We ran optB88-vdW on HfCl4 in P2/c and found that its mean atomic volume is 25.8 A^3/atom. As measured, it has a volume of 27.35 Å³/atom (diffraction).
We ran PBE on the (11-20) surface of Ti2CN in R-3m (9.1 Å film) and found that its avg. NN distance rNN is 2.059 Å, its film thickness (nucleus to nucleus) is 7.639 Å and its min. internuclear distance is 1.998 Å.
When the (11-20) surface of CdHgZn2S4 in P3m1 (5.9 Å film) is calculated with HSE06@PBE, the conduction band minimum below the vacuum level is 3.67 eV.
When the (11-20) face of SnSi3C4 in P3m1, #156 (8.0 Å film) is calculated with HSE06@PBE, the calculated smallest valence-to-conduction band gap at the same k-point is 1.094 eV.
When a free-standing 2D crystal of TiZr2HfS8 in Amm2, #38 (2 layers) is calculated with PBE+D3(BJ) (remark: doubtful), the conduction band minimum below the vacuum level is 5.66 eV.
We ran PBEsol on a (100) surface slab of MoWTa (about 8 Å thick (on the ordered crystal's own axes), with Re for the outermost Mo) and found that its workfunction is 4.23 eV.
When a neutral La interstitial in LaScSi2O7 in C2 (33-atom cell) is calculated with r2SCAN, the greatest distance moved by any host atom is 1.768 Å.
When the (11-20) face of wurtzite AlSb (6.5 Å film) is calculated with PBEsol, the valence band maximum below the vacuum level is 5.05 eV. In the lab, AlSb (phase not stated) shows an ionisation energy of 5.22 eV (photothreshold).
When Nb2S5 in Pmmn, #59 is calculated with HSE06 (remark: doubtful: the step to a band edge, which was taken from another method's bands, may not hold here), the calculated band-gap energy is 0.50 eV.
We ran LDA on Mg3H2Cl4 in I4/mmm, #139 (remark: doubtful: it includes the strain energy of another functional's geometry) and found that its heat of formation is -1.33 eV atom⁻¹.
When Ag_{Ni} in Al3NiPtRh in C2, #5 (1 in 4) is calculated with PBEsol, the ΔE_sub is 1.22 eV.
We ran r2SCAN on neutral C_{i} in fcc Cu (27-atom cell) and found that its greatest distance moved by any host atom is 0.107 Å.
When a free-standing 2D crystal of Mo2W2STe7 in Pm, #6 (1 layer) is calculated with PBE+D3(BJ), the density of states within about 0.2 eV of the Fermi energy is 0.301 states/eV per atom.
When Ge_{P} in PAsO4 in Pnma, #62 (1 in 8) is calculated with r²SCAN+rVV10, the net spin magnetic moment per cell is 1 μB and the maximum site-projected spin moment is 0.667 μB.
We ran PBE+D3(BJ) on neutral Hg_{Cd} (site 2 of 4) in Hg2Cd4S3Se3 in P3m1, #156 (36-atom cell, from the pure elements) (remark: doubtful: it includes the strain energy of another functional's geometry) and found that its formation energy is 0.86 eV.
When In3P2Sb in Imm2, #44 is calculated with AM05 (remark: doubtful: it includes the strain energy of another functional's geometry), the heat of formation is -0.15 eV atom⁻¹.
When WZrO5 in Pm, #6 is calculated with r2SCAN, the mean atomic volume is 13.6 A^3/atom.
When the (11-20) face of SnGe2Se2Te in P3m1, #156 (8.3 Å film) is calculated with PBEsol (remark: doubtful: it includes the strain energy of another functional's geometry), the surface formation energy is 0.32 J/m^2.
When fcc Pd is calculated with EAM (force field), the mean atomic volume is 14.7 A^3/atom. As measured, it has a volume of 14.71 Å³/atom (diffraction).
We ran LDA on SnCdAs2 in R-3m, #166 and found that its density of states within about 0.2 eV of the Fermi energy is 0.573 states/eV per atom and its mean Fermi velocity ⟨vF⟩ is 7.545 10⁵ m/s.
We ran optB86b-vdW on the (100) face of NbYO4 in P21, #4 (15.3 Å film) and found that its conduction band minimum below the vacuum level is 4.41 eV.
When a sheet of Hf2TiS6 is calculated with HSE06, the conduction band minimum below the vacuum level is 5.20 eV.
We ran vdW-DF-cx on MoSi2-type CuHf2 (under -0.8% of biaxial strain in the (001) plane) and found that its density of states within about 0.4 eV of the Fermi energy is 0.578 states/eV per atom.
When a free-standing 2D crystal of BiSbSe2Te in R3m, #160 (2 layers) is calculated with LDA, the valence band maximum below the vacuum level is 5.53 eV.